Calculated properties

Formula	Space group	Case	Theory	Remark	Result	measured
NaPbSeF	P4/nmm	-	PET-MAD-S 1.6 (machine-learned potential)	-	atomic volume 22 A^3/atom	-
monoclinic Ca2W2N5	C2/m	-	MS-PBEl	-	N(E) within ~0.2 eV of E_F 0.172 states/eV per atom	-
monoclinic Rb2AgTlF6	C2/m	-2% [100] uniaxial strain	HSE06 hybrid DFT	-	calculated band gap 2.7 eV	-
tetragonal Hg3WN4	I-42m	-1% [001] uniaxial strain	DFT (PBEsol)	-	atomic volume 16 A^3/atom	-
orthorhombic Sc7Ni2Te2	Imm2	+1.5% [100] uniaxial strain	PBEsol+DMFT	-	largest lasting magnetic moment of any d shell in the paramagnetic regime 0.031 μB; maximum instantaneous local moment of a d shell 1.035 μB; quasiparticle mass enhancement 1.024	-
Ba2IrZnO6	Fm-3m	-	DFT (PBEsol)	-	atomic volume 13 A^3/atom	-
trigonal HfRuBr6	P-31m	-	rev-vdW-DF2	-	bulk modulus K 14 GPa	-
orthorhombic MgZnIn4O8	Amm2	-	vdW-DF3-opt2	-	calculated band gap 1.0 eV	-
monoclinic C14H18Ag2Cl4N2	C2/m	under biaxial strain of +3% in the (001) plane	TASK	-	m_e* 1.62 m0	-
Nb7Ir	R-3m	-	SevenNet-l3i5 (machine-learned potential)	-	atomic volume 18 A^3/atom	-
tetragonal Cu2AlIn5P4S4	I-42m	-	r2SCAN meta-GGA	-	formation energy per atom -0.5 eV atom⁻¹	-
orthorhombic Cu2MnSbS4	Fmm2	spiral order, spins rotating in 120° steps	WC	doubtful	E − E(FM start) 51.08 meV per Mn atom	-
hexagonal Ti4AlSn	P-6m2	-	r2SCAN meta-GGA	-	N(E) within ~0.2 eV of E_F 0.923 states/eV per atom	-
SrMgZn2In2	P-3m1	-	WC	-	atomic volume 23 A^3/atom	-
Zn8Te3Se5	Cm	-	HSE06 hybrid DFT	-	calculated min. direct gap 1.832 eV	-
ilmenite NiTiO3	R-3	+1% uniaxial strain along [0001]	vdW-DF2	-	largest local magnetic moment (spin contribution) 1.535 μB	unstrained NiTiO3 (R-3): ordered moment 2.25 μB (powder, for Ni, neutron diffraction)
orthorhombic CrTi2HfN4	Cmmm	-0.5% [010] uniaxial strain	DFT (PBEsol)	-	a 5.923 Å; unit cell dimension b 8.436 Å; c lattice constant 3.051 Å; theoretical density 8.327 g/cm^3; avg. NN distance r_NN 2.091 Å; min. Ti–1NN distance 2.110 Å	-
monoclinic Sc4PAsBi2	P2/m	under biaxial strain of -1% in the (010) plane	OFR2	-	atomic volume 22 A^3/atom	-
Al7As4Sb3	R3	-	r2SCAN meta-GGA	-	hole effective mass (harmonic mean over directions) 0.247 m0	-
cubic NbNi7	Fm-3m	-	r2SCAN meta-GGA	doubtful	atomic volume 11 A^3/atom	-
trigonal Hf2NbSe2Te4	P3m1	under biaxial strain of +1.5% in the (0001) plane	HSE06+D3(BJ)	-	N(E) within ~0.2 eV of E_F 0.254 states/eV per atom	-
TaPtSe4	P2/m	-	r2SCAN+D3(BJ)	-	min. Ta–1NN distance 2.559 Å; maximum distance from Ta to its first-shell neighbors 2.603 Å	-
rhombohedral RbKCl2F12	R-3	under biaxial strain of +1% in the (11-20) plane	DFT (PBEsol)	doubtful	hole effective mass (harmonic mean over directions) 4.957 m0	-
tetragonal AuCu2Li	I-4m2	under biaxial strain of +0.8% in the (110) plane	r2SCAN meta-GGA	-	N(E) within ~0.2 eV of E_F 0.251 states/eV per atom; average electron speed at the Fermi level 10.24 10⁵ m/s; energy relative to the unstrained structure 1.029 meV/atom; average of the two in-plane principal stresses (tension taken as positive) 1.566 GPa	-
trigonal NiAu2InBi	P3m1	-	DFT-LDA	-	calculated band gap 0.0 eV	-
orthorhombic MnFe3Co2Ni2	Amm2	under 20 GPa	DFT (PBEsol)	-	calculated band gap 0.0 eV	-
orthorhombic Ta11W	Cmmm	-	r2SCAN meta-GGA	-	atomic volume 18 A^3/atom	-
orthorhombic LaMnRuP2	F222	-	DFT (PBEsol)	-	N(E) within ~0.4 eV of E_F 0.607 states/eV per atom; energy relative to the I-4m2 ordering -19.19 meV/atom	-
trigonal ZrPt3Se5Te3	P3m1	-	r2SCAN+rVV10	-	N(E) within ~0.4 eV of E_F 0.294 states/eV per atom	-
monoclinic Au6Sn5	C2/c	(001) in-plane biaxial strain of +1.5%, no out-of-plane cell relaxation	AM05	-	N(E) within ~0.4 eV of E_F 0.391 states/eV per atom	-
monoclinic C13H10N4O5	C2	-	PBE0	-	calculated min. direct gap 3.703 eV	-
orthorhombic WMoIrCu	Pmm2	under 10 GPa	DFT-LDA	-	N(E) within ~0.2 eV of E_F 0.661 states/eV per atom; average electron speed at the Fermi level 4.182 10⁵ m/s	-